Computed values

crystal; space group; case; functional; remark; result; experimental value
K2InAlSe4; I-42m; -; r2SCAN+rVV10; -; bulk modulus B0 29 GPa; -
TiGe2O6; C2; (001) surface; r2SCAN; -; ionization energy 8.55 eV; -
Ag3CuS3; P2_1/m, no. 11; (001) facet; r2SCAN; -; electron work function 5.60 eV; -
Ca7YCr7SiO32; I222; -; r2SCAN+U; -; bulk modulus B0 85 GPa; -
BaYPd4Ge2Si2; P4/mmm, no. 123; -; r2SCAN; -; magnetization M 0.00 Bohr magnetons per atom; -
Ba2SnWO6; P21/c; -; HSE06; -; theoretical band-gap energy 2.63 eV; -
Cs4Li3MgSbTe3; C2/m, no. 12; -; HSE06+D3; -; average volume per atom 32.6 Å³/atom; -
KTlTiO3; Pbcm, no. 57; -; the study of doping limits (r2SCAN, against HSE06's band edges); -; depth of the n-type pinning level below the bottom of the conduction band 1.36 eV; -
Hf4GaPb2N2; P6_3/mmc, no. 194; -; r2SCAN; -; "crystallographic density Dx 12.06 g cm⁻³; E_coh per atom 5.79 eV atom⁻¹; total density of states (TDOS) at EF 0.374 per eV per atom"; -
Rb2LiCuSeS; Pmm2, no. 25; -; rev-vdW-DF2; -; magnetization M 0.00 Bohr magnetons per atom; -
BiMg3Al5Te9; P1; Br on Te's site; the study of a defect in HSE06 (with r2SCAN+rVV10's lattice and size correction); -; "EC − ED for Br (HSE06) 0.26 eV; EA − E_VBM of the defect (HSE06) 1.87 eV; deepest defect level from the nearest band edge (HSE06) 0.26 eV"; -
Cd2PCl; Pna2_1, no. 33; -; HSE06; -; theoretical band-gap energy 2.06 eV; -
RuN2; Pnnm; (101) surface; r2SCAN; -; "H adsorption energy (r2SCAN) -0.17 eV; S adsorption energy (r2SCAN) 0.12 eV; r²SCAN adsorption energy difference ΔE_H* − ΔE_S* -0.28 eV"; -
orthorhombic neodymium cobaltite; Pnma, no. 62; -; r2SCAN; -; average volume per atom 10.8 Å³/atom; NdCoO3 (Pm-3m): volume 10.72 Å³/atom (diffraction)
ScZrC; P4/nmm, no. 129; -; r2SCAN; -; average volume per atom 17.1 Å³/atom; -
LaBiO2Te; I4mm, no. 107; -; r2SCAN+rVV10; -; "hydrogenic donor binding energy 1.2 meV; aB* of a hydrogen-like donor 97.4 Å; static permittivity εs in the screened Coulomb potential of a point charge 63.8"; -
Sm6Ni16AlSi6; Fm-3m, no. 225; -; r2SCAN; -; "crystallographic density Dx 8.12 g cm⁻³; energy relative to the most stable decomposition products 55 meV atom⁻¹; total density of states (TDOS) at EF 0.72 per eV per atom"; -
YScMg14; P4/mmm; -; r2SCAN; -; bulk modulus B0 42 GPa; -
Pb6S5; C2/m, no. 12; -; r2SCAN+rVV10; -; formation energy from the elements -0.51 eV atom⁻¹; -
LaMoS3; R-3, no. 148; -; HSE06; -; theoretical band-gap energy 1.97 eV; -
AgBeGaTe3; Cm, no. 8; interstitial hydrogen atom; r2SCAN+rVV10, against HSE06's band edges; -; "donor ionisation energy (EC − ED) 0.81 eV; acceptor ionization energy 0.42 eV; distance of the deepest charge transition level from the closer band edge 0.42 eV; ΔE_form(H_i, q = +1) at the VBM 1.41 eV"; -
FeIn31O48; R-3; -; r2SCAN; the magnetic order is undecided; magnetization M 0.06 Bohr magnetons per atom; -
Rh2HfIn; I4/mmm; -; r2SCAN; -; magnetization M 0.00 Bohr magnetons per atom; -
BaZrP2; R-3m, no. 166; -; r2SCAN; -; "rigidity modulus 47 GPa; elastic modulus 116 GPa"; -
SiB6CP6; R3m, no. 160; -; r2SCAN+rVV10; -; average volume per atom 11.5 Å³/atom; -
HfSnO4; P2/c, no. 13; -; TASK; -; theoretical energy difference ΔEg between the smallest direct and fundamental band gaps in TASK 0.08 eV; -
GaAl2P3; Cmc2_1, no. 36; -; r2SCAN; -; formation energy from the elements -0.66 eV atom⁻¹; -
ZrV26; Im-3m; (310) surface; r2SCAN; -; specific surface energy 2.48 J/m²; -
BBO (BaB2O4); R-3, no. 148; -; r2SCAN; -; magnetization M 0.00 Bohr magnetons per atom; -
ordered In0.2Al0.8N; Cc, no. 9; -; HSE06; -; theoretical band-gap energy 4.13 eV; In0.2Al0.8N (alloy, P63mc): band gap 4.44 eV (film, in the basal plane, 300 K, spectroscopic ellipsometry)
CsSi3P2; Cmc2_1, no. 36; -; r2SCAN+rVV10; -; average volume per atom 24.2 Å³/atom; -
Sc2ON; I4_1/amd, no. 141; -; r2SCAN; -; "crystallographic density Dx 4.46 g cm⁻³; E_coh per atom 6.68 eV atom⁻¹; total density of states (TDOS) at EF 0.256 per eV per atom"; -